compound & space group & case & method & result & experimental value \\
\hline
perovskite calcium iridate & - & - & r2SCAN & maximum local magnetic moment 0.46 μB; volume magnetization μ0M 0.20 T; absolute spin polarisation at the Fermi level 82 %; E(lowest non-FM order) − E(FM) 15 meV per magnetic atom & CaIrO3 (Cmcm): saturation moment per atom = 0.008 μB (polycrystal, 5 K, SQUID magnetometry) \\
W14O37N & Pmmm & no spin & r2SCAN & formation enthalpy -2.20 eV atom⁻¹ & - \\
Tl₂Sn₂S₅ & C2/c & - & r²SCAN+rVV10 & compression modulus 35 GPa & - \\
GaAl₂P₃ & Amm2 & - & r2SCAN & formation enthalpy -0.55 eV atom⁻¹ & - \\
TiCu₃Al & Cmcm & - & r2SCAN & mass per unit volume 6.79 g/cc; ΔE vs. competing phases 19 meV/atom; cohesive energy per atom 4.24 eV atom⁻¹; electronic density of states at the Fermi level N(EF) 0.43 per eV per atom & - \\
α-molybdenum ditelluride & - & gap: HSE06, wavelength: 1550, height: 310 & MPB, on r²SCAN+D4 with the gap of HSE06 & minimum pitch between two waveguides at 1550 nm 745 nm & - \\
low-temperature tetragonal La₂NiO₄ & - & - & r²SCAN+U, with HSE06's ε∞ & ε(0) 25.3 & - \\
C20H56Br & Pm & wavelength: 633, thickness: 10 & r2SCAN & variation of reflectance R with polarisation at 633 nm 74 points & - \\
Fe₂RuTe₆ & P3̄1m & - & r2SCAN & magnetic moment 0.00 μB/atom & - \\
Zn₂(SeO₃)F₂ & Pnma & - & HSE06 & computed Eg 6.08 eV & - \\
Pt₅Si₃ & Pbam & (100) surface plane & r2SCAN & workfunction 4.94 eV & - \\
Tm₃S₄ & C2/m & - & r2SCAN & cell volume per atom 23.4 Å3/atom & - \\
Ge₂Ta₂O₉ & R3̄c & - & r2SCAN & formation enthalpy -2.47 eV atom⁻¹ & - \\
SiB & P6₃/mmc & - & r2SCAN & magnetic moment 0.00 μB/atom & - \\
Hf₂Nb₃Cu₂ & Cmmm & - & r2SCAN & formation enthalpy 0.04 eV atom⁻¹ & - \\
Li2Zn3Ge3P4S4 & P-4 & temperature: 300 & Boltzmann equation in r²SCAN & directionally averaged lattice thermal conductivity κL at room temperature from the r2SCAN phonon BTE 14.02 W/m·K; lowest directional κL at room temperature (r2SCAN) 5.54 W/m·K; κL,max/κL,min (r2SCAN, 300 K) 3.3; average frequency-normalised phonon broadening at room temperature at the r2SCAN level 0.9 %; wave-like tunneling fraction of the lattice thermal conductivity at room temperature from the Boltzmann transport equation with r2SCAN 1.15 % & - \\